Simulation summary

monoclinic indium selenide (In2Se3) (C2/m), temperature: 300 by Boltzmann equation in PET-MAD, on a structure that the potential relaxed and DFT didn't -> average κL at 300 K (MLIP, BTE) 1.21 W m⁻¹ K⁻¹, maximum directional lattice thermal conductivity κ_lat at T = 300 K (BTE with MLIP force constants) 2.16 W m⁻¹ K⁻¹, lattice contribution to the thermal conductivity at 300 K, minimized over direction (Boltzmann equation, ML interatomic potential) 0.54 W m⁻¹ K⁻¹, lattice thermal conductivity anisotropy ratio κ_max/κ_min at 300 K (BTE, machine-learned potential) 3.99, Tr(κL)/3 of the isotope-pure crystal at 300 K from the phonon Boltzmann equation with an ML interatomic potential 1.21 W m⁻¹ K⁻¹, mean relative phonon linewidth at 300 K (BTE, machine-learning potential) 4.1 % [experimental value: In2Se3 (α1, hexagonal): thermal conductivity 1.05 W/(m K) (300 K, lattice part)]
rhombohedral AgBiSe2 (R-3m) by r2SCAN+rVV10 -> volume 24.4 Å³ per atom [experimental value: volume 24.77 Å³/atom (diffraction)]
monoclinic MgNa2S4Si (Pc) by DFT-r2SCAN -> electronic contribution to the dielectric constant from r2SCAN 3.54
hexagonal intermetallic Re3Pt (P63/mmc) by DFT-PBE -> calculated band gap 0.00 eV
rock-salt CaS (Fm-3m) by DFT-PBEsol -> average linear CTE at 300 K from full quasi-harmonic PBEsol calculations 14.6 ppm/°C, magnitude ratio of negative to positive mode contributions to the CTE at 300 K (PBEsol) 0.0 % [experimental value: linear thermal expansion coefficient 17 10⁻⁶/K (rock salt, 298 K)]
Ba3Cu2(CN2)N2 (P-4m2) by DFT-r2SCAN -> E_form -0.61 eV atom⁻¹
InAlTe2 (Pmn21) by DFT-HSE06 -> calculated Eg (direct) 1.77 eV
tetragonal strontium arsenide (Sr2As) (I4/mmm) by DFT-r2SCAN -> volume 32.9 Å³ per atom
orthorhombic niobium nitride (Nb3N4) (Amm2) by DFT-PBEsol -> electrical resistivity at 300 K 60.4 μΩ cm
hexagonal NSSc2 (P63/mmc) by DFT-PBEsol -> electron-phonon resistivity at 300 K along the direction of highest conductivity 15.01 μΩ cm, ρ_max/ρ_min over crystal directions 10.17, Ziman resistivity ρe-ph at T = 77 K 1.03 μΩ cm, temperature coefficient of the phonon-limited resistivity at 300 K 0.46 % per K, Drude relaxation time at 300 K 15.0 fs, unscreened plasma energy ħω_p calculated with the PBEsol functional 3.90 eV
IrI3F2 (C2/m) by rev-vdW-DF2 -> crystal density 6.86 g/cm3, decomposition energy ΔEd (compound minus competing phases) 38 meV per atom, DOS(EF) 0.32 per eV per atom
orthorhombic GeHSr (Cmcm) by DFT-r2SCAN -> ρph(300 K) along the best-conducting direction (r2SCAN) 23.18 μΩ cm, ρ_max/ρ_min over crystal directions in r2SCAN 4.21, phonon-limited resistivity at 77 K from the Ziman formula (r2SCAN) 8.94 μΩ cm, phonon-limited (1/ρ)(dρ/dT) at T = 300 K from r2SCAN 0.359 % per K, Drude relaxation time at 300 K (r2SCAN) 8.2 fs, Drude plasma frequency calculated with r2SCAN 3.63 eV
monoclinic Cl2MgO4 (P21/c) by r2SCAN+rVV10 -> magnetic moment 0.00 μB per atom
rhombohedral Ca3NSb (R-3m) by DFT-HSE06 -> calculated band gap 1.85 eV
LiBe2F5 (P21) by r2SCAN+rVV10 -> crystal density 2.35 g/cm3, atomization energy per atom 5.12 eV atom⁻¹
CdGeO3 perovskite by r2SCAN, with polar phonons by Feynman's polaron -> electron large-polaron effective mass 0.276 m0, Fröhlich polaron mass for holes 3.602 m0